Computed values

Calculations on GaTa₂F₁₁ [Ibam] with HSE yield a theoretical E_g (direct) of 4.53 eV, a theoretical E_g (with SOC) of 4.39 eV and a theoretical minimum vertical band gap in the presence of SOC of 4.41 eV.
With HSE, we obtain for orthorhombic perovskite YGaO₃ a theoretical E_g (direct) of 5.82 eV and a theoretical E_g (with SOC) of 5.81 eV.
With r2SCAN+U, we obtain for V₂OF₅ [P1] a theoretical E_g (direct) of 1.22 eV.
With HSE, we obtain for RuBi₄I₂ [I4/m] a theoretical E_g (direct) of 1.11 eV, a theoretical E_g (with SOC) of 0.83 eV and a theoretical minimum vertical band gap in the presence of SOC of 0.92 eV.
With HSE, we obtain for KSbIF₃ [P-1] a theoretical E_g (direct) of 4.20 eV, a theoretical E_g (with SOC) of 3.90 eV and a theoretical minimum vertical band gap in the presence of SOC of 3.93 eV.
With HSE, we obtain for NaDy(SO₄)₂·H₂O [P3₁21] (remark: 4f levels left out) a theoretical E_g (direct) of 7.87 eV.
Calculations on GaPSe₂S₂ [C2] with r2SCAN+rVV10 yield a theoretical E_g (direct) of 2.28 eV.
Calculations on Li₂EuSiO₄ [I-42m] with HSE yield a theoretical E_g (direct) of 3.14 eV.
With HSE, we obtain for Ce₂CoTiS₅ [Cmc2₁] a theoretical E_g (direct) of 0.82 eV.
Calculations on SrHAt [P4/nmm] with r2SCAN+rVV10 yield a theoretical E_g (direct) of 3.64 eV, a theoretical E_g (with SOC) of 2.61 eV and a theoretical minimum vertical band gap in the presence of SOC of 3.02 eV.
Calculations on RhSbSe [Pmn21] with HSE yield a theoretical E_g (direct) of 1.26 eV and a theoretical E_g (with SOC) of 0.00 eV.
Calculations on CsRb₂TiCl₆ [Pmmn] with r2SCAN+U+rVV10 yield a theoretical E_g (direct) of 1.71 eV.
With HSE, we obtain for InAlSe₂ [Cm] a theoretical E_g (direct) of 1.30 eV and a theoretical E_g (with SOC) of 1.07 eV.
Calculations on Rb3PaPu3Se8 [R-3m] with HSE yield a theoretical E_g (direct) of 1.90 eV.
Calculations on Tl₂Se₅ [C2/m] with HSE yield a theoretical E_g (direct) of 0.83 eV, a theoretical E_g (with SOC) of 0.70 eV and a theoretical minimum vertical band gap in the presence of SOC of 0.77 eV.
Calculations on BiP3O9 [C2221] with HSE yield a theoretical E_g (direct) of 6.52 eV, a theoretical E_g (with SOC) of 5.32 eV and a theoretical minimum vertical band gap in the presence of SOC of 5.32 eV.
Calculations on LaAs3S6 [P21/m] with HSE yield a theoretical E_g (direct) of 1.42 eV and a theoretical E_g (with SOC) of 1.39 eV.
Calculations on RbLiSnAs₂ [C2/m] with HSE yield a theoretical E_g (direct) of 0.66 eV, a theoretical E_g (with SOC) of 0.60 eV and a theoretical minimum vertical band gap in the presence of SOC of 0.60 eV.
Calculations on NaAcTe₂ [R-3m] with HSE yield a theoretical E_g (direct) of 2.93 eV, a theoretical E_g (with SOC) of 2.00 eV and a theoretical minimum vertical band gap in the presence of SOC of 2.66 eV.
With HSE, we obtain for RbLi₇Si₂O₈ [C2/m] a theoretical E_g (direct) of 6.76 eV and a theoretical E_g (with SOC) of 6.71 eV.
Calculations on Sr₃Fe₂IrO₉ [P-3m1] with HSE yield a theoretical E_g (direct) of 1.64 eV.
Calculations on Ba₂BeSb₂ [Ibam] with HSE yield a theoretical E_g (direct) of 1.01 eV, a theoretical E_g (with SOC) of 0.70 eV and a theoretical minimum vertical band gap in the presence of SOC of 0.86 eV.
Calculations on K₃NdPm₂Te₆ [C2/m] with HSE (remark: 4f levels left out) yield a theoretical E_g (direct) of 2.45 eV, a theoretical E_g (with SOC) of 1.57 eV and a theoretical minimum vertical band gap in the presence of SOC of 2.33 eV.
Calculations on Ta₃Br₇ [Cmce] with HSE yield a theoretical E_g (direct) of 1.73 eV, a theoretical E_g (with SOC) of 1.65 eV and a theoretical minimum vertical band gap in the presence of SOC of 1.67 eV.
With HSE, we obtain for Li₂Ti₆O₁₃ (lithium hexatitanate) [C2/m] a theoretical E_g (direct) of 4.63 eV and a theoretical E_g (with SOC) of 4.63 eV. As measured, it has a band gap of 3.52 eV (powder).
Calculations on K₂Na₂Sm₄Ta₂O₁₃ [C2/c] with HSE (remark: 4f levels left out) yield a theoretical E_g (direct) of 5.57 eV, a theoretical E_g (with SOC) of 5.56 eV and a theoretical minimum vertical band gap in the presence of SOC of 5.56 eV.
Calculations on Pm₆NiBr₁₀ [P-1] with r2SCAN+rVV10 (remark: 4f levels left out) yield a theoretical E_g (direct) of 0.39 eV.
Calculations on thortveitite-type Ca2As2O7 [C2/m] with GW (G₀W₀@r2SCAN) yield a theoretical E_g (direct) of 6.98 eV, a spectral weight of the quasiparticle peak at the VBM of 0.79, a Z factor at the conduction band edge of 0.84, a theoretical E_g (with SOC) of 6.98 eV and a theoretical minimum vertical band gap in the presence of SOC of 6.98 eV.
With HSE, we obtain for MgFe₂SbO₆ [P1] a theoretical E_g (direct) of 2.20 eV and a theoretical E_g (with SOC) of 1.44 eV.
Calculations on YNbO2(SeO3)2 [Cmce] with HSE yield a theoretical E_g (direct) of 3.86 eV and a theoretical E_g (with SOC) of 3.82 eV.
With HSE, we obtain for K2PtP2 [Cmcm] a theoretical E_g (direct) of 1.26 eV, a theoretical E_g (with SOC) of 1.13 eV and a theoretical minimum vertical band gap in the presence of SOC of 1.20 eV.
Calculations on C₁₈H₁₉N [C2] with HSE yield a theoretical E_g (direct) of 4.18 eV and a theoretical E_g (with SOC) of 4.13 eV.